LuGa2AlO6 (space group R3) by DFT (PBE) => E_form -2.5 eV/atom
trigonal InGaAlN3 (space group P3m1) by DFT-LDA (remark: doubtful: it includes the strain energy of another functional's geometry) => E_form -0.8 eV/atom
CrB-type ZrAl (space group Cmcm) by PET-OMat-S (machine-learned potential) => E_form -0.5 eV/atom; vs experimental value: formation enthalpy = -85 kJ/mol
Li4AgCuSb2 (space group R3m) by PBEsol+D3(BJ) (remark: doubtful: it includes the strain energy of another functional's geometry) => E_form -0.5 eV/atom
CaPbZr2O6 (space group P4/mmm) by MACE-MPA-0 (machine-learned potential) => E_form -2.9 eV/atom
Sr2HfZrO6 (space group Amm2) by DFT (PBEsol) => E_form -3.4 eV/atom
orthorhombic TaCo2Ni (space group Pmm2) by PET-OMat-S (machine-learned potential) => E_form -0.1 eV/atom
trigonal ZrS2 (zirconium(IV) sulfide) (space group P-3m1) by PET-MAD-S 1.6+D3(BJ) (machine-learned potential) => E_form -1.9 eV/atom; vs experimental value: formation enthalpy = -135.3 kcal/mol (298 K)
orthorhombic W3Ta3PtAg (space group Pmmm) by DFT-LDA => E_form 0.1 eV/atom
cubic Sr2ZrTiO6 (space group Fm-3m) by MACE-MPA-0 (machine-learned potential) => E_form -3.3 eV/atom
BaSrSn2Se6 (space group Imm2) by LAK (remark: doubtful: it includes the strain energy of another functional's geometry) => E_form -1.0 eV/atom
cubic Ca4GeBr4 (space group P-43m) by PBE+D3(BJ) => E_form -1.4 eV/atom
trigonal Cd2HgZnS4 (space group P3m1) by r2SCAN+rVV10 (remark: doubtful: it includes the strain energy of another functional's geometry) => E_form -0.7 eV/atom
orthorhombic WMoSSe3 (space group Pmn21) by PBE+D3(BJ) => E_form -0.7 eV/atom
hexagonal AuCuGa2O4 (space group P-6m2) by r2SCAN meta-GGA (remark: doubtful: it includes the strain energy of another functional's geometry) => E_form -1.4 eV/atom
trigonal VNb2N3 (space group P-3m1) by PET-OMat-S (machine-learned potential) => E_form -0.9 eV/atom
orthorhombic BaCaTi2O6 (space group Amm2) by AM05 => E_form -3.3 eV/atom
CoSb2 (space group Pnnm) by DFT (PBE) (remark: doubtful: it includes the strain energy of another functional's geometry) => E_form -0.2 eV/atom; vs experimental value: CoSb2 (P21/c): formation enthalpy = -54 kJ/mol (298 K)
monoclinic In5GaAl2As6Sb2 (space group Pm) by r2SCAN meta-GGA => E_form -0.4 eV/atom
trigonal WNb3Se4Te4 (space group P3m1) by rVV10 => E_form -0.5 eV/atom
orthorhombic Al2GaP3 (space group Imm2) by vdW-DF2 => E_form -0.7 eV/atom
tetragonal ordered Hf0.5Ti0.5O2 (space group P-4m2) by SevenNet-0 (machine-learned potential) => E_form -3.2 eV/atom; vs experimental value: HfTiO4 (orthorhombic alpha-PbO2 type, disordered, Pbcn): formation enthalpy = -2034 kJ/mol (powder, 298 K, oxide-melt solution calorimetry with tabulated oxide enthalpies)
hexagonal TiCo (space group P-6m2) by DFT (PBEsol) => E_form 0.0 eV/atom; vs experimental value: TiCo (Pm-3m): formation enthalpy = -82.6 kJ/mol (298 K, direct synthesis calorimetry)
trigonal KAlGeO4 (space group P31c) by DFT (PBEsol) => E_form -2.3 eV/atom